DFT results

[HSE06] VW7Mo4Pd4 [I4mm, tetragonal]: ΔEf = 0.03 eV per atom
[optB86b-vdW+U] Ti6C3S2 [C2/m, monoclinic]: density of states N(E) averaged over approximately EF ± 0.4 eV = 0.496 states/eV per atom
[r2SCAN] Sc3Pt3CuGe2 [P-62m, hexagonal], (10-10) slab, 17.0 Å thick film: mean nearest-neighbour distance = 2.567 Å, slab thickness d between the centres of the outermost atoms = 15.86 Å, minimum atomic pair distance r_min = 2.501 Å
[SevenNet-0+D3(BJ) (machine-learned potential)] Sc2Pd [Fd-3m, cubic], substitutional Hf on the Sc site (14-fold site), sublattice concentration 1/16: substitution energy = 0.50 eV
[HSE06] ZrS [P4/nmm, tetragonal], substitutional Re on the Zr site, sublattice concentration 1/16: density of states N(E) averaged over approximately EF ± 0.4 eV = 0.370 states/eV per atom
[MS-B86bl] alpha-Po: cell volume per atom = 36.2 Å^3/atom; vs lab value: volume = 37.43 Å³/atom (283 K, diffraction)
[GAM] Sr2CaAg6, (10-10) film, about 7 Å thick ({11-20} on the underlying hexagonal axes), with Cd for the outermost Ag: calculated Eg = 0.00 eV
[HSE06] Ni2Pt2Ag5 [Immm, orthorhombic]: calculated Eg = 0.00 eV